When trigonal Al1 In5 P6 (space group P$\bar{3}$1m) is calculated with vdW-DF3-opt2, the volume is 20 Å^3/atom.
When orthorhombic Ca3 Cu2 O5 (space group Immm) is calculated with MS1, the volume is 12 Å^3/atom.
Experimentally, unstrained CuO (C2/c) has a volume of 9.85 Å³/atom (diffraction). We ran HISS on zinc-blende cupric oxide (-2.4% strain applied along the [110] axis) (remark: doubtful: the cells may differ in a second way, such as a distortion that only some of them made, so their differences needn't come from the stated change) and found that its volume is 12 Å^3/atom.
When cubic ordered In$_{0.75}$Al$_{0.25}$N (space group P$\bar{4}$3m) (+1% isotropic strain within the (001) plane) is calculated with PET-MAD-S 1.6 (machine-learned potential), the volume is 14 Å^3/atom.
Measurements on SrSe (Fm-3m) find a volume of 30.23 Å³/atom (diffraction). We ran PET-OMAD-S (machine-learned potential) on rock-salt strontium selenide (space group Fm$\bar{3}$m) and found that its volume is 30 Å^3/atom.
When In2AlGa3P4Sb2 (space group Cm) is calculated with DFT-PBEsol, the volume is 25 Å^3/atom.
In the lab, unstrained BeO (P42/mnm) shows a volume of 6.97 Å³/atom (diffraction). We ran optPBE-vdW on tetragonal beryllium oxide (space group P4$_2$/mnm) (+3% isotropic strain within the (110) plane) and found that its volume is 8 Å^3/atom.
When trigonal B2 In1 P2 Sb1 (space group P3m1) is calculated with DFT-PBEsol, the volume is 18 Å^3/atom.
We ran OFR2 on ScZr3N4 (space group Pm-3m) and found that its volume is 12 Å^3/atom.
When tetragonal Ag1 Ca3 In2 (space group P4/mmm) is calculated with DFT-HSE06, the volume is 28 Å^3/atom.
We ran r²SCAN+D3(BJ) on monoclinic Cd1 Li2 S1 Se1 Si1 Te2 (space group Cm) and found that its volume is 25 Å^3/atom.
When cubic Ba1 Si1 Sr1 (space group F$\bar{4}$3m) is calculated with MS-PBEl, the volume is 41 Å^3/atom.
We ran SevenNet-l3i5 (machine-learned potential) on In3Ga2P2Sb3 (space group R3m) (-0.5% uniaxial strain along [0001]) and found that its volume is 30 Å^3/atom.
When monoclinic Cd2 In1 Li1 Se3 Te1 (space group Cm) is calculated with PET-MAD-S 1.6+D3(BJ) (machine-learned potential), the volume is 28 Å^3/atom.
When rhombohedral Bi1 Ca1 Cl1 Mg1 (space group R$\bar{3}$m) is calculated with HSE06+D3, the volume is 28 Å^3/atom.
We ran DFT-r2SCAN on In2AlP2As (space group P3m1) (-1.5% biaxial strain in the (0001) plane) and found that its volume is 24 Å^3/atom.
In experiments on unstrained CdTe (F-43m), the volume is 34.01 Å³/atom (diffraction). We ran WC on zinc-blende cadmium telluride (+2% isotropic strain within the (111) plane) and found that its volume is 35 Å^3/atom.
We ran DFT-PBEsol on cubic In1 Ni4 Sc1 (space group F$\bar{4}$3m) and found that its volume is 13 Å^3/atom.
We ran PET-OMat-S (machine-learned potential) on orthorhombic Ag1 Al1 Co1 Ni1 (space group Pmm2) and found that its volume is 13 Å^3/atom.
Experiment gives unstrained TaNi3 (I4/mmm) a volume of 12.26 Å³/atom (diffraction). We ran r²SCAN-L on D022 TaNi$_3$ (+2.4% isotropic strain within the (100) plane) and found that its volume is 12 Å^3/atom.
When LiAlS2 (space group R-3m) is calculated with DFT-r2SCAN, the volume is 16 Å^3/atom.
In the lab, unstrained TiN (Fm-3m) shows a volume of 9.49 Å³/atom (diffraction). We ran LAK on rock-salt titanium nitride (space group Fm$\bar{3}$m) (-1% isotropic strain within the (111) plane) and found that its volume is 10 Å^3/atom.
When orthorhombic ordered CdS$_{0.5}$Te$_{0.5}$ (space group Pmn2$_1$) (external pressure of 1.5 GPa) is calculated with DFT-PBEsol, the volume is 28 Å^3/atom.
We ran DFT (LDA) on orthorhombic Ag1 H1 S1 (space group Aem2) (+1.5% isotropic strain within the (100) plane) (remark: doubtful: it relaxed to a cell whose proportions differ from the given one's by over 8%) and found that its volume is 17 Å^3/atom.